First-principles data

## B2 Mn6 Si1 in Immm
DFT (r2SCAN) results
shear modulus G: 119 GPa
elastic modulus: 280 GPa
Poisson's ratio σ: 0.18
mass density: 6.69 g/cm3
bulk modulus: 143 GPa
elastic anisotropy (universal index): 0.36

## YAgTeS in P21
r2SCAN+rVV10 results
shear modulus G: 27.3 GPa
elastic modulus: 71.1 GPa
Poisson's ratio σ: 0.30
mass density: 5.85 g/cm3
bulk modulus: 59.9 GPa
elastic anisotropy (universal index): 0.46

## Nb1 Pd4 Ti1 in Pmmm
DFT (r2SCAN) results
shear modulus G: 58.2 GPa
elastic modulus: 159 GPa
Poisson's ratio σ: 0.36
mass density: 10.2 g/cm3
bulk modulus: 188 GPa
elastic anisotropy (universal index): 3.2

## HfZrCSe in P-3m1
DFT (r2SCAN) results
shear modulus G: 115 GPa
elastic modulus: 279 GPa
Poisson's ratio σ: 0.22
mass density: 9.26 g/cm3
bulk modulus: 163 GPa
elastic anisotropy (universal index): 0.07

## SrCa12 in I4/mmm
DFT (r2SCAN) results
shear modulus G: 7.5 GPa
elastic modulus: 19.5 GPa
Poisson's ratio σ: 0.30
mass density: 1.57 g/cm3
bulk modulus: 16.0 GPa
elastic anisotropy (universal index): 0.19

## Ca5 Cu2 N4 in P4/ncc
DFT (r2SCAN) results
shear modulus G: 35.0 GPa
elastic modulus: 90.3 GPa
Poisson's ratio σ: 0.29
mass density: 3.26 g/cm3
bulk modulus: 71.5 GPa
elastic anisotropy (universal index): 0.33

## Al1 La2 Rh3 Si4 in P4̄m2
DFT (r2SCAN) results
shear modulus G: 48.7 GPa
elastic modulus: 131 GPa
Poisson's ratio σ: 0.34
mass density: 6.71 g/cm3
bulk modulus: 136 GPa
elastic anisotropy (universal index): 0.66

## Cu1 Hf2 Pd3 in P4mm
DFT (r2SCAN) results
shear modulus G: 65.1 GPa
elastic modulus: 173 GPa
Poisson's ratio σ: 0.33
mass density: 12.5 g/cm3
bulk modulus: 168 GPa
elastic anisotropy (universal index): 0.81

## Cu1 Nb1 Ni2 in Pmmn
DFT (r2SCAN) results
shear modulus G: 68.3 GPa
elastic modulus: 185 GPa
Poisson's ratio σ: 0.36
mass density: 9.18 g/cm3
bulk modulus: 213 GPa
elastic anisotropy (universal index): 0.93

## beta-FeB in Pnma
DFT (r2SCAN) results
shear modulus G: 164 GPa
elastic modulus: 401 GPa
Poisson's ratio σ: 0.22
mass density: 6.81 g/cm3
bulk modulus: 236 GPa
elastic anisotropy (universal index): 0.21
expt.: Young's modulus 588.4 GPa (orthorhombic), Poisson's ratio 0.15, density 6.75 g/cm³, bulk modulus 248 GPa (powder, X-ray diffraction in a diamond anvil cell to 24 GPa)

## VPO₄ (vanadium(III) phosphate) in Pnma
r2SCAN+U results
shear modulus G: 68.5 GPa
elastic modulus: 172 GPa
Poisson's ratio σ: 0.26
mass density: 3.67 g/cm3
bulk modulus: 115 GPa
elastic anisotropy (universal index): 0.26

## Au1 Fe1 Pt6 in P4/mmm
DFT (r2SCAN) results
shear modulus G: 65.8 GPa
elastic modulus: 181 GPa
Poisson's ratio σ: 0.37
mass density: 19.4 g/cm3
bulk modulus: 240 GPa
elastic anisotropy (universal index): 0.50

## Al3 Hf2 Ni1 Pt2 Zr1 in Amm2
DFT (r2SCAN) results
shear modulus G: 82.5 GPa
elastic modulus: 212 GPa
Poisson's ratio σ: 0.29
mass density: 10.7 g/cm3
bulk modulus: 167 GPa
elastic anisotropy (universal index): 0.57

## La2 S6 Sc1 V1 in P2₁/c
DFT (r2SCAN) results
shear modulus G: 34.7 GPa
elastic modulus: 91.1 GPa
Poisson's ratio σ: 0.31
mass density: 4.30 g/cm3
bulk modulus: 81.0 GPa
elastic anisotropy (universal index): 0.59

## Ga1 Ni2 S2 Se1 in P1
DFT (r2SCAN) results
shear modulus G: 29.5 GPa
elastic modulus: 77.8 GPa
Poisson's ratio σ: 0.32
mass density: 4.89 g/cm3
bulk modulus: 71.2 GPa
elastic anisotropy (universal index): 1.7

## Y3ScO6 in R-3
DFT (r2SCAN) results
shear modulus G: 68.3 GPa
elastic modulus: 179 GPa
Poisson's ratio σ: 0.31
mass density: 4.80 g/cm3
bulk modulus: 155 GPa
elastic anisotropy (universal index): 0.28

## ordered Ba₀.₇₅Ca₀.₂₅Ag in P4/mmm
DFT (r2SCAN) results
shear modulus G: 13.0 GPa
elastic modulus: 33.7 GPa
Poisson's ratio σ: 0.30
mass density: 5.80 g/cm3
bulk modulus: 27.8 GPa
elastic anisotropy (universal index): 0.11

## Cu1 Mo3 S4 in P1̄
DFT (r2SCAN) results
shear modulus G: 40.5 GPa
elastic modulus: 106 GPa
Poisson's ratio σ: 0.31
mass density: 5.82 g/cm3
bulk modulus: 87.5 GPa
elastic anisotropy (universal index): 0.96
expt.: Cu1 Mo3 S4 (rhombohedral Chevrel phase, R-3): density 5.82 g/cm³

## DyHg2 in P6/mmm
DFT (r2SCAN) results
shear modulus G: 34.1 GPa
elastic modulus: 88.8 GPa
Poisson's ratio σ: 0.30
mass density: 13.2 g/cm3
bulk modulus: 71.6 GPa
elastic anisotropy (universal index): 0.36

## NiSnO₃ (nickel stannate) in R3c
r2SCAN+U results
shear modulus G: 93.0 GPa
elastic modulus: 241 GPa
Poisson's ratio σ: 0.29
mass density: 6.79 g/cm3
bulk modulus: 194 GPa
elastic anisotropy (universal index): 0.06

## Si4 Y3 in Cmcm
DFT (r2SCAN) results
shear modulus G: 58.4 GPa
elastic modulus: 141 GPa
Poisson's ratio σ: 0.20
mass density: 4.37 g/cm3
bulk modulus: 79.1 GPa
elastic anisotropy (universal index): 0.22

## Ba1 Bi7 O24 Ti6 in P1
DFT (r2SCAN) results
shear modulus G: 53.5 GPa
elastic modulus: 133 GPa
Poisson's ratio σ: 0.24
mass density: 7.57 g/cm3
bulk modulus: 83.6 GPa
elastic anisotropy (universal index): 0.59

## Al3 Ca2 Pd1 in R3̄m
DFT (r2SCAN) results
shear modulus G: 49.8 GPa
elastic modulus: 122 GPa
Poisson's ratio σ: 0.22
mass density: 3.69 g/cm3
bulk modulus: 72.9 GPa
elastic anisotropy (universal index): 0.08

## stannite Cu₂CoSiS₄
DFT (r2SCAN) results
shear modulus G: 38.2 GPa
elastic modulus: 100 GPa
Poisson's ratio σ: 0.31
mass density: 4.04 g/cm3
bulk modulus: 88.4 GPa
elastic anisotropy (universal index): 0.76
expt.: density 3.9764 g/cm³ (tetragonal, calculated from X-ray cell)

## K1 Li1 S1 in P4/nmm
DFT (r2SCAN) results
shear modulus G: 19.1 GPa
elastic modulus: 47.4 GPa
Poisson's ratio σ: 0.24
mass density: 2.01 g/cm3
bulk modulus: 30.6 GPa
elastic anisotropy (universal index): 0.40

## Cr1 Cu1 Pt2 in P4/mmm
DFT (r2SCAN) results
shear modulus G: 90.5 GPa
elastic modulus: 237 GPa
Poisson's ratio σ: 0.31
mass density: 15 g/cm3
bulk modulus: 207 GPa
elastic anisotropy (universal index): 0.58

## Mg1 Pt2 Sn1 Sr1 in I4̄m2
DFT (r2SCAN) results
shear modulus G: 27.2 GPa
elastic modulus: 74.1 GPa
Poisson's ratio σ: 0.36
mass density: 9.29 g/cm3
bulk modulus: 90.0 GPa
elastic anisotropy (universal index): 0.14

## Ag3 La1 Pd2 in P6/mmm
DFT (r2SCAN) results
shear modulus G: 38.2 GPa
elastic modulus: 102 GPa
Poisson's ratio σ: 0.34
mass density: 9.41 g/cm3
bulk modulus: 105 GPa
elastic anisotropy (universal index): 0.13

## C₆H₅Cl₃Se in P1̄
r2SCAN+rVV10 results
shear modulus G: 6.5 GPa
elastic modulus: 16.6 GPa
Poisson's ratio σ: 0.29
mass density: 2.16 g/cm3
bulk modulus: 12.8 GPa
elastic anisotropy (universal index): 1.1

## In2 Mg1 Pd9 in P4/mmm
DFT (r2SCAN) results
shear modulus G: 37.3 GPa
elastic modulus: 103 GPa
Poisson's ratio σ: 0.39
mass density: 10.7 g/cm3
bulk modulus: 154 GPa
elastic anisotropy (universal index): 3.3

## Ga4 Mn1 Ru5 in P4/mmm
DFT (r2SCAN) results
shear modulus G: 111 GPa
elastic modulus: 285 GPa
Poisson's ratio σ: 0.29
mass density: 10.4 g/cm3
bulk modulus: 222 GPa
elastic anisotropy (universal index): 0.25

## Nb1 S1 Ta1 in P4/nmm
DFT (r2SCAN) results
shear modulus G: 60.9 GPa
elastic modulus: 148 GPa
Poisson's ratio σ: 0.21
mass density: 9.79 g/cm3
bulk modulus: 60.5 GPa
elastic anisotropy (universal index): 2.8